Computed values

BaSrMn2O6 [P-6m2] was studied in PBEsol, where its mean atomic volume equals 13 Å³ per atom.
rhombohedral TaNb$_{3}$CrN$_{5}$ [R3m] (external pressure of 4 GPa) was studied in MACE-MPA-0 (machine-learned potential), where its mean atomic volume equals 10 Å³ per atom.
Zr3HfO8 [P4/mmm] (at 1.5 GPa) was studied in LDA, where its mean atomic volume equals 10 Å³ per atom.
In experiments on Sb2Te3 (R-3m) at ambient pressure, the volume is 31.24 Å³/atom (diffraction). Within PBE+D3(BJ), rhombohedral diantimony tritelluride (Sb$_{2}$Te$_{3}$) [R$\bar{3}$m] (external pressure of 6 GPa) is found to have a mean atomic volume of 28 Å³ per atom.
zinc-blende GaSb [F-43m] (-1% biaxial strain in the (001) plane) was studied in SevenNet-l3i5 (machine-learned potential), where its mean atomic volume equals 29 Å³ per atom.
orthorhombic MoGeSi [Cmmm] (-2.4% [001] uniaxial strain) was studied in PBE, where its mean atomic volume equals 14 Å³ per atom.
Within MACE-MPA-0 (machine-learned potential), Pb3Ti2SnO9 [Pm] (+1.6% uniaxial strain along [010]) is found to have a mean atomic volume of 15 Å³ per atom.
Within MACE-MPA-0 (machine-learned potential), rhombohedral Ta$_{6}$NbC$_{7}$ [R$\bar{3}$m] is found to have a mean atomic volume of 11 Å³ per atom.
cubic Sr$_{2}$AlBiO$_{6}$ [Fm$\bar{3}$m] (external pressure of 3 GPa) was studied in r2SCAN, where its mean atomic volume equals 12 Å³ per atom.
tetragonal Ba$_{3}$ZrTi$_{2}$O$_{9}$ [P4mm] ((001) biaxial strain, ε = -3.6%) was studied in CHGNet 0.3.0 (machine-learned potential), where its mean atomic volume equals 14 Å³ per atom.
orthorhombic Nb$_{2}$VN$_{3}$ [Immm] (external pressure of 3 GPa) was studied in BLYP (remark: doubtful), where its mean atomic volume equals 11 Å³ per atom.
Within PBE+U, orthorhombic InMnHfF$_{7}$ [Cmcm] is found to have a mean atomic volume of 16 Å³ per atom.
InYAl2N4 [P-42m] was studied in PET-OMat-S (machine-learned potential), where its mean atomic volume equals 14 Å³ per atom.
Within PET-MAD-S 1.6+D3(BJ) (machine-learned potential), Li4AgF5 [C2/m] is found to have a mean atomic volume of 9 Å³ per atom.
Sc2InAl3N6 [Cm] (-4.5% biaxial strain in the (001) plane) was studied in PET-OMat-S (machine-learned potential), where its mean atomic volume equals 10 Å³ per atom.
In the lab, Ta (P-421m) shows a volume of 18.34 Å³/atom (diffraction). hcp Ta [P63/mmc] was studied in MS2, where its mean atomic volume equals 18 Å³ per atom.
Measurements on unstrained InBr (Cmcm) find a volume of 32.67 Å³/atom (diffraction). Within LDA, orthorhombic indium monobromide (InBr) [Cmcm] (+1% [100] uniaxial strain) is found to have a mean atomic volume of 28 Å³ per atom.
Within PBEsol, SnSi3O8 [C2] (at 9 GPa) is found to have a mean atomic volume of 11 Å³ per atom.
trigonal TiSnSi$_{2}$O$_{8}$ [P3] (100% unlike-species pairs, P3 ordering) was studied in MACE-MPA-0 (machine-learned potential), where its mean atomic volume equals 20 Å³ per atom.
orthorhombic W$_{2}$MoSi$_{6}$ [C222] (-1% [001] uniaxial strain) was studied in PBEsol, where its mean atomic volume equals 13 Å³ per atom.
monoclinic FeZn$_{3}$Si$_{2}$O$_{8}$ [P2$_{1}$/c] was studied in PBE+U, where its mean atomic volume equals 11 Å³ per atom.
Within r2SCAN, BaSrF2Cl2 [Imma] (-0.75% uniaxial strain along [001]) is found to have a mean atomic volume of 22 Å³ per atom.
Within PBE, orthorhombic Cr$_{3}$NiB$_{6}$ [Amm2] is found to have a mean atomic volume of 8 Å³ per atom.
trigonal Pb$_{2}$SbBr [P3m1] was studied in PET-MAD-S 1.6 (machine-learned potential), where its mean atomic volume equals 39 Å³ per atom.